First-principles data

Task: estimate the r2SCAN meta-GGA result for monoclinic ordered NiSi0.25Ge0.75 (Pm).
Answer: average volume per atom 12.9 A^3/atom

Task: estimate the PET-MAD-S 1.6 (machine-learned potential) result for scheelite-type LuVO4 (I41/a) (+1% uniaxial strain along [110]).
Answer: average volume per atom 11.3 A^3/atom
Measurements on unstrained LuVO4 (I41/amd) find a volume of 12.80 Å³/atom (298 K, diffraction).

Task: estimate the DFT-LDA result for cubic BeTe (beryllium telluride) (F-43m) ([110] axis strained uniaxially by -1.2%).
Answer: average volume per atom 21.3 A^3/atom

Q: What does r2SCAN+rVV10 give for C2N2Se (Cmce) (at 2 GPa)?
A: The average volume per atom is 17.7 A^3/atom.
As measured, C2N2Se (Pbca) at ambient pressure has a volume of 20.38 Å³/atom (diffraction).

Task: estimate the PET-OMAD-S (machine-learned potential) result for B11 TiAu (P4/nmm).
Answer: average volume per atom 16.4 A^3/atom
Experimentally, TiAu (Pm-3m) has a volume of 17.23 Å³/atom (diffraction).

Task: estimate the GGA-PBEsol result for UFe3B2 (P6/mmm) (+3% biaxial strain in the (0001) plane).
Answer: average volume per atom 10.7 A^3/atom
As measured, unstrained UFe3B2 (P6/mmm) has a volume of 11.04 Å³/atom (diffraction).

Task: estimate the PET-MAD-S 1.6 (machine-learned potential) result for rhombohedral ordered InP0.125As0.5Sb0.375 (R3m).
Answer: average volume per atom 30.4 A^3/atom

Task: estimate the HSE06 hybrid DFT result for rhombohedral In2Ga4AlP7 (R3m) (at 3 GPa).
Answer: average volume per atom 21.1 A^3/atom